Task: estimate the PBE+D3(BJ) result for monoclinic HfPtS4 (P2/m, #10) (-4.5% uniaxial strain parallel to [001]).
Answer: maximum distance from Pt to its first-shell neighbors 2.431 Å and strain averaged over the two transverse directions 0.967 %

Task: estimate the DFT (PBEsol) result for orthorhombic Mn2Ni5Pt (Cmmm, #65) (+2% uniaxial strain parallel to [100]).
Answer: maximum distance from Ni to its first-shell neighbors 2.636 Å and strain averaged over the two transverse directions -0.698 %

Task: estimate the DFT (PBEsol) result for orthorhombic BrCrS (Pmmn, #59) (FM spin arrangement).
Answer: largest local magnetic moment (spin contribution) 2.738 Bohr magnetons
In experiments on BrCrS (Pmmn), the ordered moment is 3.09 μB (for Cr, at 1.8 K, by neutron diffraction, on a powder).

Q: What does DFT (PBEsol) give for orthorhombic MoW6 (Fmmm, #69) (+0.75% uniaxial strain parallel to [010])?
A: The mean density of states in a window of roughly ±0.2 eV centred on E_F is 0.470 states/eV per atom, the strain energy per atom is 1.011 meV/atom and the uniaxial normal stress (compression negative) is 3.172 GPa.